Computed values

We ran PET-OMat-S (machine-learned potential) on Hf2AlN MAX phase (space group P63/mmc) and found that its single-crystal elastic constant C44 is 106.0 GPa, its Hill-averaged Poisson ratio is 0.234, its isotropic aggregate VP is 5.199 km s⁻¹, its transverse sound velocity vt of the polycrystalline aggregate is 3.065 km s⁻¹ and its ΘD (elastic) is 402.6 K.

We ran r²SCAN on Zn substituting for S (site 2 of 3) in V5S8 (space group C2/m) (1 in 16) (remark: doubtful: the cells may be in different spin or electronic states, so their differences needn't come from the stated change) and found that its total magnetic moment per cell is 9.999 Bohr magnetons and its largest single-site spin moment (m_max) is 1.858 Bohr magnetons.

When niobium trisulfide-I is calculated with GW (G₀W₀@r²SCAN), the calculated largest gap near EF is 1.001 eV and the calculated HOMO-LUMO energy gap ΔEHL is 1.001 eV. Experiment gives it a band gap of 1.0 eV (photoconduction edge).

When a (0 1 0) slab of Ni7In3 (space group C2/m, No. 12) (thickness t = 7.6 Å) is calculated with HSE, the calculated energy gap is 0.0 eV.

We ran r²SCAN on the (100) surface of BaMgS2 (space group Pmmn) (12.5 Å film) and found that its conduction band minimum below the vacuum level is 1.8 eV.

We ran GGA-PBEsol on the (110) surface of RuRhAlSi (space group F-43m) (4.2 Å film) (remark: doubtful) and found that its density of states N(E) averaged over approximately EF ± 0.2 eV is 0.753 states/eV per atom.

When a substitutional manganese impurity at the germanium site in L12 Ni3Ge (1 out of 8) is calculated with HSE, the density of states N(E) averaged over approximately EF ± 0.4 eV is 0.242 states/eV per atom, the spin polarisation in the vicinity of the Fermi level is 16.80 %, the total magnetic moment per cell is 11.57 Bohr magnetons and the largest single-site spin moment (m_max) is 3.997 Bohr magnetons.

When a substitutional carbon impurity at the nitrogen site (site 2 of 8) in ordered Sc0.5In0.5N (space group R3m, No. 160) (1 out of 24) is calculated with TASK, the calculated largest gap near EF is 1.393 eV and the calculated HOMO-LUMO energy gap ΔEHL is 0.000 eV.

We ran SevenNet-0 (machine-learned potential) on a neutral O vacancy in Ba2CuO2F (space group R-3m) (42-atom cell, from the pure elements) and found that its E_form is 4.8 eV.

We ran GGA-PBEsol on a (1 1 0) slab of Sr3BeN2O (space group P4/mmm, No. 123) (thickness t = 13.2 Å) and found that its VBM depth below vacuum is 2.9 eV.

We ran GGA-PBEsol on a (11-20) slab of TbPtP (space group P-6m2, No. 187) (thickness t = 10.2 Å) and found that its average nearest-neighbor distance ⟨dNN⟩ is 2.540 Å, its vertical distance between the film's topmost and bottommost nuclei is 8.475 Å and its minimum nearest-neighbour distance is 2.334 Å.

When a substitutional selenium impurity at the iodine site in Ba4N2HI (space group R-3m, No. 166) (1 out of 4) is calculated with r²SCAN, the a-axis length is 4.146 Å, the c is 44.38 Å, the average nearest-neighbor distance at the 6-coordinate dopant site is 3.414 Å and the per-atom volume change ΔV/V0 is -1.357 %.

When a two-dimensional structure of In2SSeTe (space group Cm, No. 8) (1-layer-thick film) is calculated with HSE06+D3(BJ) (remark: doubtful), the calculated Eg^dir is 0.372 eV.

We ran MS-B86bl on a neutral carbon antisite on the nitrogen site (next to 4 Ta) in Ta3NbC2N2 (space group P3m1, No. 156) (32-site supercell) and found that its density of states N(E) averaged over approximately EF ± 0.4 eV is 0.560 states/eV per atom.

We ran HSE on a neutral native tin interstitial in ordered Sn0.5Ge0.4375Si0.0625 (space group P3m1, No. 156) (48-atom supercell, elemental reference states) (remark: doubtful: it includes the strain energy of another functional's geometry) and found that its E_form is 2.3 eV.

We ran rVV10 on Ti9Ge2Te16 (space group Cm, No. 8) (dopants close together) and found that its density of states N(E) averaged over approximately EF ± 0.4 eV is 0.601 states/eV per atom and its defect pairing energy (negative when pairing is favourable) is 0.019 eV.

We ran vdW-DF2 on a (1 1 0) slab of ordered Sr0.75Ca0.25S (space group P4/mmm, No. 123) (thickness t = 14.7 Å) (remark: doubtful: it includes the strain energy of another functional's geometry) and found that its E_surf is 0.5 J m-2.

We ran PBEsol+D3(BJ) on CuAl2O4 (space group I41/amd) and found that its density of states N(E) averaged over approximately EF ± 0.4 eV is 0.487 states/eV per atom, its spin polarisation in the vicinity of the Fermi level is -68.99 % and its largest single-site spin moment (m_max) is 0.635 Bohr magnetons.

When BaMo2WSe3 (space group P21/m) is calculated with r²SCAN, the V/N is 23 Å^3/atom.

When ordered W0.6Mo0.4 (space group Fmmm, No. 69) is calculated with LDA, the density of states N(E) averaged over approximately EF ± 0.2 eV is 0.544 states/eV per atom.

We ran GGA-PBEsol on the (110) surface of MnAuAg (space group I4mm) (4.7 Å film) and found that its work function is 4.6 eV.

When Ag3Al (space group C2/c, No. 15) is calculated with GGA-PBEsol, the density of states N(E) averaged over approximately EF ± 0.4 eV is 0.288 states/eV per atom.

When a substitutional silicon impurity at the manganese site in manganese diboride (space group P6/mmm, No. 191) (1 out of 8) is calculated with optPBE-vdW (remark: not the ground state), the density of states N(E) averaged over approximately EF ± 0.4 eV is 0.433 states/eV per atom, the spin polarisation in the vicinity of the Fermi level is -5.45 %, the total magnetic moment per cell is 12.25 Bohr magnetons and the largest single-site spin moment (m_max) is 2.094 Bohr magnetons.

We ran r²SCAN on Fe substituting for Si in Cu2HgSiSe4 (space group Pmn21) (1 in 4) and found that its substitutional energy is 0.6 eV.